Calculated properties

[GW (G₀W₀@PBE)] ScInN₂ (P3m1, trigonal): calculated band gap Eg = 1.95 eV
[r²SCAN+rVV10] HgCdTe₂ (F4̄3m, cubic) (remark: doubtful: it includes the strain energy of another functional's geometry): relative energy vs. P4̄m2 ordering = -1.122 meV atom⁻¹
[GGA-PBE] EuCo₂Al₉ (P6/mmm, hexagonal), P = 10 GPa: ΔV/V = -9.111 %
[GGA-PBE] hexagonal close-packed Sr: density of states N(E) averaged over approximately EF ± 0.2 eV = 1.325 states/eV per atom
[rVV10] LiOsCa2O6 (Fm-3m): V/N = 11.4 Å³ per atom
[r²SCAN] Nb₅N₆ (P6₃/mcm, hexagonal), (0001) biaxial strain, ε = -1.5%: a = 5.131 Å, c-axis lattice parameter = 10.50 Å, volumetric mass density = 7.611 g/cm³, average nearest-neighbor distance = 2.138 Å, shortest N nearest-neighbour distance = 2.126 Å, d_max from N to its first coordination shell = 2.181 Å; vs measured: unstrained Nb5N6 (P63/mcm): a = 5.193, c = 10.38 Å (diffraction)
[GGA-PBEsol] O2-LiCoO₂, (0001) biaxial strain, ε = -1.5%: E_strain = 5.301 meV atom⁻¹, avg. in-plane stress (+ = tension) = -6.755 GPa
[GGA-PBEsol] BaPb₂S₃ (P3̄m1, trigonal) (remark: doubtful): average ε∞ = 9.596
[PBE+D3] Bi₂TeSe (P3m1, trigonal) (remark: doubtful: it includes the strain energy of another functional's geometry): formation energy per atom = -0.27 eV atom⁻¹
[PET-OMat-S (machine-learned potential)] TaSiC2 (R3m) (remark: without LO-TO splitting): top zone-centre optical mode = 722 1/cm
[GFN1-xTB (tight binding)] SnGeSi₄ (Imm2, orthorhombic): Voigt–Reuss–Hill shear modulus = 33.15 GPa, VRH Young's modulus = 87.14 GPa
[r²SCAN] Mg₂Sb₂O₇ (C2/m, monoclinic): directional harmonic mean hole mass ⟨1/mh*⟩⁻¹ = 4.218 m_0